Task: estimate the sX-LDA result for the neutral C vacancy (site 1 of 2) in C3N in Cmmm (cell size N_atoms = 32).
Answer: theoretical largest spacing between adjacent energy levels near the Fermi level 0.873 eV, theoretical energy of the lowest unoccupied state relative to the highest occupied state 0.873 eV and net spin magnetization integrated over the cell 2 μB

Q: What does r2SCAN+D3(BJ) give for the MgCu2GeSe4(100) surface in I-42m (11.4 Å thick film)?
A: The ionization potential (IP) is 5.9 eV.

Q: What does GGA-PBEsol give for Y at the Ti position in titanium trisulphide in P2_1/m (1 out of 8)?
A: The theoretical largest spacing between adjacent energy levels near the Fermi level is 0.343 eV and the theoretical energy of the lowest unoccupied state relative to the highest occupied state is 0.000 eV.
In the lab, TiS3 (P21/m) shows an optical gap of 1.07 eV (at an unstated temperature, from the photocurrent's spectrum, on interconnected ribbons).

Task: estimate the GGA-PBEsol result for LaYSeS in R3m.
Answer: density of states within about 0.4 eV of the Fermi energy 0.460 states/eV per atom

Task: estimate the r²SCAN result for the neutral Ga vacancy (site 4 of 4) in Ga2AlP3 in Pm (cell size N_atoms = 24).
Answer: mean radial shift ⟨Δr⟩ of the defect's first neighbours (negative if inward) -0.002 angstrom and maximum host-atom displacement 0.094 angstrom

Q: What does rVV10 give for NbS2 in R-3m?
A: The density of states within about 0.4 eV of the Fermi energy is 0.550 states/eV per atom.

Q: What does r²SCAN give for the HfTiAsP(11-20) surface in P-3m1 (9.0 Å thick film)?
A: The E_vac − E_F is 4.1 eV.

Q: What does GGA-PBEsol give for Zr at the Th position (8-fold site) in Th5Pb3 in P6_3/mcm (1 out of 20)?
A: The density of states within about 0.4 eV of the Fermi energy is 0.963 states/eV per atom.

Q: What does r²SCAN give for the Mg4ZnSn3(110) surface in P4/mmm (9.1 Å thick film)?
A: The E_vac − E_F is 3.7 eV.

Task: estimate the HSE06 result for the MgPd3Au3(10-10) surface in P6_3/m (12.8 Å thick film).
Answer: E_vac − E_F 4.7 eV

Task: estimate the r2SCAN+rVV10 result for LiTa3O8 in P2_1/c.
Answer: average volume per atom 11 Å³ per atom
Measurements on LiTa3O8 (C2/c) find a volume of 11.41 Å³/atom (diffraction).

Q: What does GGA-PBEsol give for the neutral I vacancy in Rb2NbBr4I2 in I4/mmm (cell size N_atoms = 36) (remark: doubtful: a missing or small moment may come from starting with too little spin, or none)?
A: The density of states within about 0.4 eV of the Fermi energy is 0.780 states/eV per atom.

Task: estimate the WC result for Li8Rh4Al3Ga in P-43m.
Answer: theoretical VBM–CBM gap 0.0 eV

Q: What does HSE06 give for Sn at the Zr position (site 1 of 2) in BaSr3Zr4O12 in Pm (1 out of 8)?
A: The theoretical largest spacing between adjacent energy levels near the Fermi level is 5.326 eV and the theoretical energy of the lowest unoccupied state relative to the highest occupied state is 5.326 eV.

Task: estimate the WC result for the (100) facet of potassium aurate(III) in Cmcm (8.7 Å thick film) (remark: doubtful: it includes the strain energy of another functional's geometry).
Answer: surface energy per unit area 0.2 J m⁻²

Q: What does r²SCAN give for the (100) surface of Mg3SnSe4 in I-42m (9.2 Å film)?
A: The surface energy per unit area is 0.9 J m⁻².